Computed values

| compound | symmetry | case | method | V/N [Å³/atom] | observed |
|---|---|---|---|---|---|
| orthorhombic Ga$_{2}$AlBP$_{4}$ | Amm2, No. 38 | uniaxial strain ∥ [010]: -3% | GGA-PBEsol | 17.6 | - |
| monoclinic Y$_{4}$S$_{4}$TeSe | C2/m, No. 12 | - | r²SCAN | 29.0 | - |
| Pd6GeSi2 | P-62m | - | rVV10 | 15.1 | - |
| CaZnF4 | I41/a | - | SevenNet-0 (machine-learned potential) | 13.4 | volume 13.00 Å³/atom (diffraction) |
| tetragonal K$_{2}$Li$_{2}$STe | P4mm, No. 99 | - | GGA-PBEsol | 25.0 | - |
| rhombohedral Sr$_{2}$AuAs | R$\bar{3}$m, No. 166 | - | PET-OMat-S (machine-learned potential) | 33.4 | - |
| tetragonal Au$_{5}$In | P4/mmm, No. 123 | - | r2SCAN+SOC | 18.2 | - |
| WCuAl4 | P4/mmm | - | GGA-PBEsol | 16.9 | - |
| trigonal InAl$_{2}$As$_{3}$ | P3m1, No. 156 | - | LDA | 23.9 | - |
| rhombohedral CsNaLiP | R3m, No. 160 | - | LDA | 28.2 | - |
| rhombohedral Sr$_{3}$V$_{2}$O$_{8}$ | R$\bar{3}$m, No. 166 | (10$\bar{1}$0) biaxial strain, ε = +1.5% | r²SCAN | 14.3 | unstrained Sr3V2O8 (R-3m): volume 14.10 Å³/atom (diffraction) |
| triclinic RbVOBr$_{3}$Cl | P1, No. 1 | - | r2SCAN+rVV10 | 26.5 | - |
| BeZnTe2 | Pmc21 | - | GGA-PBEsol | 24.8 | - |
| trigonal SnGe$_{12}$Si$_{3}$ | P3m1, No. 156 | - | LDA | 22.0 | - |
| rhombohedral MgZn$_{3}$O$_{4}$ | R3m, No. 160 | - | PET-MAD-S 1.6 (machine-learned potential) | 11.8 | - |
| Nb2Pd | I4/mcm | -1.6% biaxial strain in the (001) plane | HSE | 16.9 | - |
| Y3InN | Pm-3m | +0.75% biaxial strain in the (001) plane | GGA-PBEsol | 21.8 | - |
| AlB2-type ScB2 | P6/mmm | - | r²SCAN | 10.1 | volume 10.08 Å³/atom (diffraction) |
| tetragonal Co$_{2}$HfSi$_{2}$ | I4/mmm, No. 139 | - | PET-OMat-S (machine-learned potential) | 13.4 | - |
| orthorhombic ScLaSi$_{2}$ | Amm2, No. 38 | - | r²SCAN | 22.4 | - |
| cubic NaLaOsH$_{6}$ | F$\bar{4}$3m, No. 216 | - | PET-MAD-S 1.6 (machine-learned potential) | 10.7 | - |
| orthorhombic BeHg$_{3}$S$_{2}$Se$_{2}$ | Fmm2, No. 42 | (001) biaxial strain, ε = +1% | vdW-DF-cx | 24.1 | - |
| triclinic Zn$_{4}$SeS$_{3}$Br$_{4}$ | P1, No. 1 | - | r2SCAN+D3(BJ) | 24.1 | - |
| tetragonal BaIn$_{2}$Te$_{4}$ | P4/nbm, No. 125 | - | GGA-PBEsol | 36.2 | - |